DFT results

Experiment gives GdBiO3 (fluorite-type cubic, Fm-3m) a band gap of 2.25 eV (powder, UV-Vis diffuse reflectance). Calculations on GdBiO3 [Pnma] with HSE06 yield a computed energy gap of 3.87 eV.

With r2SCAN, we obtain for ScAlCO [R-3m] a computed energy gap of 0.62 eV.

With HSE06, we obtain for Cd2OS [I-42d] a computed energy gap of 1.32 eV.

In experiments on ZnF2 (P42/mnm), the band gap is 7.0 eV. Calculations on ZnF2 [Pbcn] with HSE06 yield a computed energy gap of 6.27 eV.

With r2SCAN, we obtain for FeCoB [Ima2] a computed energy gap of 0.00 eV.

With HSE06, we obtain for Al4As3P [P-43m] a computed energy gap of 2.00 eV.

With HSE06, we obtain for Al11O15N [Cm] a computed energy gap of 5.55 eV.

Calculations on Dy3Co3Cu [Cmcm] with r2SCAN (remark: 4f levels left out) yield a computed energy gap of 0.00 eV.

With HSE06, we obtain for Na2UO4 [Pbca] a computed energy gap of 4.04 eV.

Calculations on BeSnP2 [I-42d] with HSE06 yield a computed energy gap of 1.64 eV.

With HSE06, we obtain for Sr3Y2O6 [I4/mmm] a computed energy gap of 4.08 eV.

Calculations on In2AlPS3 [Cm] with HSE06 yield a computed energy gap of 1.84 eV.